{"formula": "tetragonal strontium tin oxide", "xc": "r²SCAN", "atomic volume [Å³/atom]": 13.3, "measured": "SrSnO3 (Pnma): volume = 13.13 Å³/atom (diffraction)"}